r²SCAN predicts that LiRu₂Nb (space group Fm-3m, #225) has a volume of 14 A^3/atom.
GGA-PBEsol gives Ga7AlAs2Sb6 (space group Pm) a volume of 27 A^3/atom.
r²SCAN predicts that PtZrO₄ (space group I4₁md, #109) has a volume of 12 A^3/atom.
r²SCAN+D4 gives C₆Br₆ (space group P2₁/c, #14) a volume of 22 A^3/atom.
r²SCAN predicts that Cu₄Lu₃YC₄ (space group Fmm2, #42) has a volume of 15 A^3/atom.
optPBE-vdW predicts that Co₄VTi₃ (space group P4/mmm, #123) has a volume of 13 A^3/atom.
PET-OMat-S (machine-learned potential) predicts that Al₄Ni₂NbTi (space group Pmm2, #25) has a volume of 15 A^3/atom.
r²SCAN+D3(BJ) predicts that nitrogen (space group P6₃/mmc, #194) (-2% biaxial strain in the (0001) plane) (remark: doubtful: two programs disagree under rev-vdW-DF2) has a volume of 19 A^3/atom.
r²SCAN predicts that Cu₅PtCo (space group R3m, #160) has a volume of 12 A^3/atom.
CHGNet 0.3.0 (machine-learned potential) predicts that Pt₂CoSc₃ (space group P4/mmm, #123) (-1.5% biaxial strain in the (001) plane) (remark: doubtful: it relaxed to a cell whose proportions differ from the given one's by over 8%) has a volume of 17 A^3/atom.
GGA-PBEsol predicts that manganese(III) fluoride (space group C2/c, #15) (spins parallel) has a volume of 14 A^3/atom. In experiments on MnF3 (C2/c), the volume is 12.55 Å³/atom (diffraction).
PET-MAD-S 1.6 (machine-learned potential) predicts that AuBa (space group Pnma, #62) (+0.75% uniaxial strain along [010]) has a volume of 33 A^3/atom. In the lab, unstrained AuBa (Pnma) shows a volume of 32.83 Å³/atom (diffraction).